{"compound": "nickel aluminum silicide (Ni₃Al₃Si₄)", "space_group": "Im3̄m", "method": "DFT-PBE", "ρ [g/cc]": 4.48, "energy above the convex hull of competing phases [meV per atom]": 58, "cohesive energy of the solid [eV/atom]": 4.65, "density of states at the Fermi level [per eV per atom]": 0.22}
{"compound": "Co₄Mn₅S₈Cl₂", "space_group": "P4̄m2", "method": "r2SCAN+rVV10", "ρ [g/cc]": 3.63, "cohesive energy of the solid [eV/atom]": 4.30}
{"compound": "bismuth telluroiodide", "space_group": "P3m1", "method": "r2SCAN+D4", "ρ [g/cc]": 6.57, "energy above the convex hull of competing phases [meV per atom]": -31, "experimental value": "density 6.91 g/cm³ (experimental density)"}
{"compound": "IrSi3BAs4", "space_group": "P1", "method": "DFT-r2SCAN", "formation energy [eV/atom]": -0.3}
{"compound": "barium copper antimonide (BaCu₂Sb₂)", "space_group": "I4/mmm", "method": "DFT-r2SCAN", "magnetic moment [μ_B/atom]": 0.0}
{"compound": "thallium rhenium selenide (TlReSe₂)", "space_group": "R3", "method": "r2SCAN+rVV10", "formation energy [eV/atom]": -0.3}
{"compound": "Yb₃(PO₄)₂", "space_group": "R3̄m", "method": "r2SCANh", "calculated VBM–CBM gap [eV]": 1.6}
{"compound": "cobalt(II) telluride", "space_group": "P6₃/mmc", "method": "DFT-PBEsol", "magnetic moment [μ_B/atom]": 0.0}
{"compound": "intermetallic Mn₂VAl", "space_group": "Fm3̄m", "method": "DFT-r2SCAN", "shear elastic modulus [GPa]": 82, "Young's modulus [GPa]": 195}
{"compound": "Pd₆Si₂P", "space_group": "P6̄2m", "method": "DFT-r2SCAN", "V/N [Å³/atom]": 14}
{"compound": "intermetallic PdAg", "space_group": "Fd3̄m", "method": "DFT-r2SCAN", "K0 [GPa]": 143}
{"compound": "KMn2Sb2", "space_group": "I4/mmm", "method": "DFT-r2SCAN", "formation energy [eV/atom]": -0.4}
{"compound": "CsMnCl4", "space_group": "R-3", "method": "DFT-r2SCAN", "formation energy [eV/atom]": -1.7}
{"compound": "RhSi2", "space_group": "Fm-3m", "method": "DFT-r2SCAN", "formation energy [eV/atom]": -0.5}
{"compound": "cesium mercury thorium iodide (Cs₂HgThI₆)", "space_group": "Fm3̄m", "method": "HSEsol", "V/N [Å³/atom]": 55}
{"compound": "KMo2F7", "space_group": "C2", "method": "a study of an altermagnet's splitting in HSE06 (with r2SCAN's k-mesh correction)", "mean altermagnetic spin-splitting energy calculated with the HSE06 hybrid functional [eV]": 0.018}
{"compound": "hafnium nickel boride (Hf₃NiB₂)", "space_group": "Amm2", "method": "DFT-PBE", "V/N [Å³/atom]": 14}
{"compound": "Hf₃O₄S₂", "space_group": "P3̄m1", "method": "r2SCAN+rVV10", "calculated min. direct gap [eV]": 2.21}
{"compound": "barium gold phosphide (Ba₂AuP)", "space_group": "P6₃/mmc", "method": "DFT-r2SCAN", "V/N [Å³/atom]": 37}
{"compound": "intermetallic CoNi₂Be₅", "space_group": "P4/mmm", "method": "DFT-PBE", "ρ [g/cc]": 5.34, "energy above the convex hull of competing phases [meV per atom]": 10, "cohesive energy of the solid [eV/atom]": 4.50, "density of states at the Fermi level [per eV per atom]": 0.35}
{"compound": "body-centered cubic radium", "method": "DFT-r2SCAN", "V/N [Å³/atom]": 73, "experimental value": "volume 68.22 Å³/atom (diffraction)"}
{"compound": "AcB6", "space_group": "Pm-3m", "method": "DFT-r2SCAN", "calculated VBM–CBM gap [eV]": 0.0}
{"compound": "magnesium beryllium fluoride (MgBe₂F₆)", "space_group": "I4̄2m", "method": "DFT-r2SCAN", "formation energy [eV/atom]": -3.5}
{"compound": "silver indium aluminum selenide (Ag₂InAlSe₄)", "space_group": "I4̄", "method": "r2SCAN+rVV10", "formation energy [eV/atom]": -0.6}